Simulation summary

According to r2SCAN+D3(BJ), ZrSnS4 (space group No. 10) (remark: doubtful: the gap is so narrow that the bands may be inverted) has an electron band mass of 0.42 m0.

According to PBE, a lead atom occupying a gallium lattice site in 3C-gallium phosphide (substituted fraction x = 1/16) has a lattice parameter a of 5.558 Å, a mean dopant–neighbour distance over the 4 closest atoms of 2.674 Å and a change in average atomic volume of 3.085 %.

At the PBEsol level, a (10-11) surface slab of AlB2 (aluminum diboride) (t ≈ 12 Å, outermost Al atoms replaced with Mn) shows a mean nearest-neighbour distance of 1.898 Å, a geometric thickness (center to center of the outermost atoms) of 10.51 Å and a substituent–host NN distance in the slab of 2.200 Å.

According to PBEsol, a (110)-oriented surface of Fe2CoCu (space group No. 47) (6.2 Å slab) has a WF of 4.81 eV.

At the AM05 level, a neutral vacancy on the aluminum sublattice (next to 2 Cu and 5 Pt) in Pt3CuAl4 (space group No. 146) (32-atom supercell, elemental reference states) (remark: doubtful: it includes the strain energy of another functional's geometry) shows a formation energy of 2.05 eV.

At the LDA level, Si substituting for B in ScBS3 (space group I-4m2) (1 in 5) (remark: doubtful) shows a mean density of states in a window of roughly ±0.4 eV centred on E_F of 0.083 states/eV per atom.

At the r2SCAN level, In substituting for Sn in Cu2ZnSnSe4 (space group I-42m) (1 in 4) shows a theoretical electronic gap between occupied and empty levels of 0.000 eV.

At the r2SCAN level, a neutral vacancy on the tantalum sublattice in TaWC2 (space group No. 25) (32-atom supercell, elemental reference states) shows a formation energy of 5.00 eV.

At the PBE level, a (11-20)-oriented surface of NiSnAs2 (space group No. 160) (8.0 Å slab) shows a mean nearest-neighbour distance of 2.455 Å, a vertical distance between the film's topmost and bottommost nuclei of 5.845 Å and a separation of the closest pair of atoms of 2.305 Å.

At the PBEsol level, a (010)-oriented surface of Sc3InAlN5 (space group No. 44) (6.7 Å slab) shows a CBM depth below vacuum of 3.15 eV.

At the LAK level, a neutral Mo interstitial in 2H-MoSe2 (space group P63/mmc) (24-atom cell, Se-rich) (remark: doubtful: it includes the strain energy of another functional's geometry) shows a formation energy of 5.64 eV.

At the r2SCAN level, a chlorine atom occupying an oxygen lattice site in calcite-type indium borate (space group No. 167) (substituted fraction x = 1/24) shows a lattice parameter a of 4.915 Å, a lattice constant c of 15.86 Å, a ⟨d_NN⟩ at the dopant site of 1.852 Å and a change in average atomic volume of 5.298 %.

According to r2SCAN, a neutral Ga vacancy (site 2 of 2) in InGa2AlSb4 (space group R3m) (32-atom cell, from the pure elements) (remark: doubtful) has a formation energy of 2.42 eV.

According to HSE06, a (110)-oriented surface of PbLi2Sn (space group No. 225) (9.9 Å slab) (remark: doubtful: the step to a band edge, which was taken from another method's bands, may not hold here) has a theoretical bandgap energy of 0.00 eV.

According to PBE, a (10-10)-oriented surface of InAlO3 (space group No. 194) (11.3 Å slab) (remark: doubtful: it includes the strain energy of another functional's geometry) has a surface energy γ of 0.88 J/m^2.

At the PBE level, a tin atom occupying an arsenic lattice site (site 5 of 6) in InGa2As3 (space group No. 156) (substituted fraction x = 1/18) (remark: doubtful: the moment doesn't fit the electron count, so bands are partly filled on this k-mesh) shows a net spin magnetisation per cell of 0.771 μB and a largest on-site spin moment of 0.132 μB.

At the PBEsol+D3 level, CuSnO2 (space group No. 99) shows a mean density of states in a window of roughly ±0.2 eV centred on E_F of 0.440 states/eV per atom and a ⟨v_F⟩ of 3.280 10⁵ m/s.

At the PBE level, a (11-20)-oriented surface of PbSnSSe (space group No. 160) (8.4 Å slab) shows an ionization energy of 4.43 eV.

According to SevenNet-0 (machine-learned potential), Pb4Te2SSe (space group No. 47) has an atomic volume of 32.2 Å³/atom.

At the r2SCAN level, a neutral vacancy on the tantalum sublattice in TaWMo2N4 (space group No. 10) (32-atom supercell, elemental reference states) shows a formation energy of 1.47 eV.

According to PBE+D3(BJ), Ge5Sn2C5 (space group No. 6) has an atomic volume of 16.3 Å³/atom.

As measured, SnO2 (rutile, P42/mnm) has an ionisation energy of 8.5 eV. According to PBE, a (001)-oriented surface of rutile tin dioxide (4.8 Å slab) has an ionization energy of 6.20 eV.

At the r2SCAN level, neutral lithium in an interstitial position in BSbO4 (space group No. 82) (24-atom simulation cell) shows a net spin magnetisation per cell of 1 μB and a largest on-site spin moment of 0.232 μB.

When bulk PbSe (rocksalt, Fm-3m) is measured, the smallest direct gap is 0.29 eV (300 K). At the r2SCAN level, a (110)-oriented surface of rock-salt lead selenide (10.7 Å slab) shows a theoretical minimum direct energy gap of 0.222 eV.

According to PET-OMAD-S (machine-learned potential), a (010)-oriented surface of TaNbB2 (space group No. 38) (9.8 Å slab) has a surface energy γ of 3.91 J/m^2.

According to PBEsol, a (010)-oriented surface of InGaAl2P4 (space group No. 8) (7.9 Å slab) has an ionization energy of 5.51 eV.

In the lab, bulk PtSn (B8_1, P63/mmc) shows a band gap of 0 eV (a metal, no gap). At the PBEsol level, a (10-10)-oriented surface of NiAs-type PtSn (10.7 Å slab) shows a theoretical bandgap energy of 0.00 eV.

According to HSE06@PBE, a (10-10)-oriented surface of Ga3PAs2 (space group No. 186) (10.2 Å slab) has a theoretical minimum direct energy gap of 1.697 eV.

At the PBEsol level, a (11-20)-oriented surface of SrCaO2 (space group No. 187) (3.4 Å slab) shows a CBM depth below vacuum of 1.05 eV.

At the LDA level, a (10-10)-oriented surface of MnPdTe2 (space group No. 164) (10.7 Å slab) shows a mean density of states in a window of roughly ±0.2 eV centred on E_F of 0.557 states/eV per atom, a spin polarisation in the vicinity of the Fermi level of 12.39 % and a largest on-site spin moment of 3.714 μB.

According to r2SCAN, a (010)-oriented surface of Ru2Pt (space group No. 71) (3.8 Å slab) has a WF of 5.21 eV.

According to PBEsol, a neutral vacancy on the lanthanum sublattice (site 1 of 5) in La5YO9 (space group No. 8) (45-atom supercell, elemental reference states) has a formation energy of 12.48 eV.